DFT results

Formula & Space group & Case & Method & Remark & Result & measured \\
\hline
HfZr$_{6}$N$_{7}$ (hafnium zirconium nitride) & I4/mmm, #139 & - & HLE17 & - & D(E) averaged from about 0.4 eV below to about 0.4 eV above E$_{F}$ 0.351 states/eV per atom & - \\
La$_{5}$Rh$_{2}$Au intermetallic & Fmmm, #69 & neutral Au antisite on the La site (site 1 of 3), vs. pure elements, 32 atoms/cell & DFT-r2SCAN & - & formation enthalpy -1.67 eV & - \\
La$_{8}$SnBi$_{3}$Te$_{4}$ (lanthanum tin bismuth telluride) & R$\bar{3}$m, #166 & neutral vacant La site (next to 3 Bi and 3 Te), vs. pure elements, 32 atoms/cell & DFT-PBEsol & - & formation enthalpy 2.96 eV & - \\
Ca$_{3}$Hg$_{2}$As$_{2}$P$_{2}$ & Cm, #8 & - & vdW-DF3-opt1 & doubtful: it includes the strain energy of another functional's geometry & formation enthalpy -0.74 eV per atom & - \\
Ti$_{3}$In$_{2}$ intermetallic & R$\bar{3}$m, #166 & - & DFT-PBEsol & - & mean atomic volume 18.3 Å^3/atom & - \\
CsNaZnS$_{2}$ (cesium sodium zinc sulfide) & - & (001)-cut slab, ~8 Å thick, indexed on the ordered crystal's axes, outermost S replaced by Te & HSEsol & - & calculated lowest direct band-gap energy E$_{dir}$ 2.697 eV & - \\
HfTa$_{2}$SnSe$_{8}$ (hafnium tantalum tin selenide) & P2/m, #10 & neutral Ta self-interstitial, 36-atom supercell & r²SCAN-L & - & D(E) averaged from about 0.4 eV below to about 0.4 eV above E$_{F}$ 0.298 states/eV per atom & - \\
ordered In$_{0.4}$Ga$_{0.6}$As$_{0.6}$Sb$_{0.4}$ & Imm2, #44 & (100) slab, t$_{film}$ = 6.3 Å & DFT-r2SCAN & - & mean nearest-neighbour distance 2.533 Å; slab thickness between the outermost nuclei 5.011 Å; minimum nearest-neighbour distance 2.430 Å & - \\
tetradymite-type Bi$_{2}$Te$_{2}$Se & R$\bar{3}$m, #166 & Na replacing Bi, substituted fraction x = 1/14 & DFT-HSE06 & doubtful: the k-mesh, or the interpolation on it, may be too coarse & calculated largest eigenvalue gap in the neighborhood of the Fermi level 0.713 eV & undoped Bi2Te2Se (R-3m): band gap 0.3 eV \\
rocksalt MgSe & - & - & vdW-DF-cx & - & B$_{0}$ 61 GPa & bulk modulus 62.8 GPa (powder, energy-dispersive X-ray diffraction under pressure) \\
Ti$_{2}$Mo$_{5}$ intermetallic & R$\bar{3}$m, #166 & (0001) slab, t$_{film}$ = 19.1 Å & DFT-HSE06 & - & D(E) averaged from about 0.2 eV below to about 0.2 eV above E$_{F}$ 0.672 states/eV per atom & - \\
BaAu$_{3}$Si (barium gold silicide) & I4mm, #107 & Li replacing Au (9-fold site), substituted fraction x = 1/15 & PET-OMat-S (machine-learned potential) & - & ΔE$_{sub}$ 0.02 eV & - \\
FeRh$_{2}$Pt intermetallic & P4/mmm, #123 & neutral vacant Pt site, 32-atom supercell & DFT-r2SCAN & - & D(E) averaged from about 0.4 eV below to about 0.4 eV above E$_{F}$ 0.805 states/eV per atom; spin polarization around the Fermi energy -0.07 %; net spin magnetic moment per cell 34.94 μ_B; maximum local spin moment 3.448 μ_B & - \\
InAl$_{5}$N$_{5}$As & P3m1, #156 & neutral vacant Al site (site 4 of 5), 36-atom supercell & DFT-HSE06 & - & D(E) averaged from about 0.4 eV below to about 0.4 eV above E$_{F}$ 0.054 states/eV per atom & - \\
Ba$_{2}$Zn$_{2}$AsSbF$_{2}$ & P4mm, #99 & Au replacing Zn, substituted fraction x = 1/8 & PET-OMAD-S (machine-learned potential) & - & ΔE$_{sub}$ 0.50 eV & - \\
Pt$_{5}$Ni$_{3}$Si$_{8}$ (platinum nickel silicide) & Pm, #6 & Ru replacing Ni (site 1 of 3), substituted fraction x = 1/6 & OFR2 & - & D(E) averaged from about 0.4 eV below to about 0.4 eV above E$_{F}$ 0.247 states/eV per atom & - \\